Calculated properties

formula; space group; case; theory; remark; result; experiment
YSc2Pd4In; R-3m; La substituting for Y, 1 in 4; PBEsol+SOC; -; electronic DOS in a window of about ±0.4 eV centered on the Fermi energy 0.597 states/eV per atom; -
tetragonal CaCu4Ni2 (101) surface; I4/mmm, no. 139; 11.3-Å-thick slab; HSE06; doubtful: it includes the strain energy of another functional's geometry; surface energy γ 1.43 J/m^2; -
triclinic AgAl4Au3S2Te6; P1, no. 1; -; PET-OMAD-S+D3(BJ) (machine-learned potential); -; "G_VRH 14.81 GPa; polycrystalline Young's modulus (Hill) 39.59 GPa; highest Gamma-point phonon wavenumber of the calculated cell 436.9 cm-1; ν_H 0.337; polycrystalline longitudinal elastic wave velocity v_l 3.002 km/s; transverse wave speed c_T in a polycrystalline solid 1.488 km/s"; -
MgMoN2; P63/mmc; Mn substituting for Mg, 5.56% Mn; HSE06; -; "length of lattice vector a 2.893 Å; unit cell dimension c 10.51 Å; average nearest-neighbor distance at the 6-coordinate dopant site 2.173 Å; per-atom volume change ΔV/V_0 0.287 %"; -
monoclinic Cd8LuS9; Cm, no. 8; middle dopant pair; r2SCAN+D4; doubtful; pair binding energy (negative = bound) 0.318 eV; -
BiInTe3; P21/m; sheet, 2 layers; r2SCAN+D3(BJ); -; electron affinity 4.62 eV; -
orthorhombic Cs2P2Ti; Ibam, no. 72; neutral H_i, 30 atoms per supercell; PBEsol; -; "net spin magnetic moment per cell 1 Bohr magnetons; maximum atom-resolved spin moment 0.341 Bohr magnetons"; -
tetragonal InNbZr2; P4/mmm, no. 123; -; HSE06; doubtful: it includes the strain energy of another functional's geometry; E_f -0.21 eV/atom; -
Au4InSnSb2; I4/mmm; -; r2SCAN; -; volume per atom 23.1 A^3/atom; -
La2Pd4Ga3Al; P-4m2; neutral Pd vacancy (site 3 of 3), 30-atom cell; r2SCAN+SOC; -; electronic DOS in a window of about ±0.4 eV centered on the Fermi energy 0.656 states/eV per atom; -
1T-hafnium diselenide; -; -; HSE06+D3(BJ); -; "calculated widest gap in the density of states around E_F 1.167 eV; calculated E_LUMO − E_HOMO 1.167 eV"; band gap = 1.13 eV (1T octahedral layered)
rocksalt gallium nitride; Fm-3m, no. 225; Ta_Ga, 1 in every 27 substituted; PBEsol; -; "calculated widest gap in the density of states around E_F 0.641 eV; calculated E_LUMO − E_HOMO 0.000 eV"; undoped GaN (2H, P63mc): band gap = 3.4 eV
cubic AuBa2P (110) surface; Fm-3m, no. 225; 8.3-Å-thick slab; HSE06; -; surface energy γ 0.50 J/m^2; -
Ag7Zn2Ga2; Imm2; (010) surface, 5.9 Å film; vdW-DF2; doubtful; electronic DOS in a window of about ±0.2 eV centered on the Fermi energy 0.277 states/eV per atom; -
CaGa3Zn; -; film with its surfaces parallel to the (100) planes, slab thickness of about 8 Å; PBEsol; -; "length of lattice vector a 4.135 Å; b-axis length 10.99 Å; ⟨d_NN⟩ 2.668 Å; height difference Δz between the highest and lowest atoms 6.664 Å"; -
hexagonal BaBiCu; P-6m2, no. 187; Cd_Cu, 1 in every 8 substituted; LDA; -; electronic DOS in a window of about ±0.4 eV centered on the Fermi energy 0.413 states/eV per atom; -